In8BiAs9 (space group R3m), widely separated impurity pair by HSE06 => theoretical HOMO-LUMO energy gap ΔE_HL 0.000 eV
SnCuCr4Se8 (space group I-4m2), Te substituting for Se (next to 3 Cr and 1 Cu), 1 in 16 by HSE06 => total spin moment per cell 23.85 Bohr magnetons, maximum local spin moment 3.146 Bohr magnetons
PtNi2Si4 (space group R-3m), (11-20) surface, 9.2 Å film by SCAN+rVV10 (remark: doubtful: it includes the strain energy of another functional's geometry) => surface energy 1.90 J/m^2
HfSb2 (space group I4/mcm) by optPBE-vdW => electronic density of states near the Fermi level (within about 0.2 eV) 0.241 states/eV per atom
Ca2CdCuO4 (space group Cmmm) by mBEEF (remark: doubtful: it includes the strain energy of another functional's geometry) => mixing energy relative to CaCuO2 and CaCdO2 in the P4/mmm structure -5.767 meV/atom
EuCuOSe (100) (space group P4/nmm), 7.8 Å thin film by PBEsol => electronic density of states near the Fermi level (within about 0.2 eV) 1.487 states/eV per atom, spin polarisation in the vicinity of the Fermi level 89.17 %, maximum local spin moment 6.220 Bohr magnetons
LaTaN2O (010) (space group Pbcm), 8.4 Å thin film by HISS => theoretical lowest direct bandgap 3.376 eV; vs experiment: bulk LaTaN2O (alloy, Imma): band gap 2.0 eV (optical measurement)
CaMoO4 (space group I41/amd), vanadium incorporated on the Mo sublattice, on 1 of 6 sublattice sites by PBEsol => ΔE_sub 1.09 eV
ZrNbGa (100) (space group I4/mmm), 5.7 Å thin film by r²SCAN => electronic density of states near the Fermi level (within about 0.2 eV) 1.191 states/eV per atom
PdPt3Se8 (space group R-3) by MACE-MPA-0 (machine-learned potential) => atomic volume 20.0 Å³ per atom
SrSnS2 (110) (space group Pmn21), 11.7 Å thin film by SevenNet-l3i5 (machine-learned potential) => surface energy 0.59 J/m^2
Pb5SnTe6 (space group P-3m1) by r²SCAN => cell parameter a 4.602 Å, lattice parameter c 22.57 Å
3R-LaCuO2, Be incorporated on the Cu sublattice, x_Be = 25% by HSE06 (remark: doubtful: the moment doesn't fit the electron count, so bands are partly filled on this k-mesh) => theoretical largest energy gap near the Fermi level 3.362 eV, theoretical HOMO-LUMO energy gap ΔE_HL 0.000 eV, total spin moment per cell 0.752 Bohr magnetons, maximum local spin moment 0.028 Bohr magnetons
TaNbMo2C3 (space group R3m), neutral Nb vacancy, 28-atom cell, chemical potentials of the pure elements by r²SCAN => ΔE_f 3.94 eV
Sr2AsCl (10-10) (space group R-3m), 7.7 Å thin film by r2SCAN+D3(BJ)+SOC => E_vac − E_F 3.09 eV
Sc4Ir2Pt (space group R-3m), (10-11) surface, 7.7 Å film by r²SCAN => mean NN distance 2.623 Å, film thickness (nucleus to nucleus) 6.725 Å, minimum interatomic distance 2.547 Å
Hf3TiBi4 (space group Pmmn) by OFR2 (remark: doubtful: it includes the strain energy of another functional's geometry) => ΔE_f -0.20 eV atom⁻¹
KBa3Ru2O9 (space group P-3m1), S incorporated on the O sublattice (5-fold site), on 1 of 18 sublattice sites by r²SCAN (remark: not the ground state) => cell parameter a 5.862 Å, lattice parameter c 8.143 Å, ⟨d_NN⟩ at the dopant site 2.350 Å, change in cell volume per atom 3.931 %
RuPdSi4 (space group R-3m), neutral antisite Ru on the Pd sublattice, 24 atoms per supercell by r²SCAN => average displacement of first-nearest-neighbor atoms away from the defect site -0.054 Å, maximum atomic displacement in the host lattice 0.069 Å
InGa7Te2Se6 (space group P1), neutral antisite Se on the Te sublattice (next to 1 Ga and 2 In), 32 atoms per supercell by HSE06+D3(BJ) => theoretical largest energy gap near the Fermi level 1.035 eV, theoretical HOMO-LUMO energy gap ΔE_HL 1.035 eV
Zr4NbC4 (space group I4/m) by r²SCAN => cell parameter a 7.333 Å, lattice parameter c 4.722 Å
Rh3Sn4, (100)-oriented film, ≈12 Å thick, Rh → Co substitution at the outermost Rh sites by HISS => theoretical VBM–CBM gap 0.00 eV
Au2AgSn (space group P4/mmm), Pd incorporated on the Ag sublattice, on 1 of 8 sublattice sites by MACE-MPA-0 (machine-learned potential) => ΔE_sub -0.42 eV
ScInCrF6 (space group C2) by HSE06 => net spin moment 0.44 Bohr magnetons per atom
Mn8Ga3Ge (space group Amm2) by HISS => theoretical VBM–CBM gap 0.00 eV
SrMgAu5 (space group I-4m2) by PBEsol => theoretical VBM–CBM gap 0.00 eV
Ca2SnS4 (space group Pbam) by HSE06 => theoretical VBM–CBM gap 1.79 eV; vs experiment: Ca2SnS4 (orthorhombic): band gap 2.32 eV
Zr8C3N2 (space group C2/m), neutral C vacancy (site 1 of 2), 26-atom cell by GAM => electronic density of states near the Fermi level (within about 0.4 eV) 0.526 states/eV per atom
Cs3MoO3F3 (space group R3), Cl substituting for O, 1 in 9 by B3LYP (remark: doubtful) => theoretical largest energy gap near the Fermi level 2.965 eV
Al2PAs (space group P3m1), Si incorporated on the Al sublattice (site 5 of 8), on 1 of 32 sublattice sites by HSE06 => theoretical HOMO-LUMO energy gap ΔE_HL 0.000 eV
Pb8S4Se3Te (space group P-1), neutral antisite Se on the S sublattice (site 2 of 2), 32 atoms per supercell by BEEF-vdW => theoretical largest energy gap near the Fermi level 0.541 eV, theoretical HOMO-LUMO energy gap ΔE_HL 0.541 eV
Co5Cu2 (11-20) (space group R-3m), 3.7 Å thin film by r2SCAN+rVV10 => net spin moment 1.40 Bohr magnetons per atom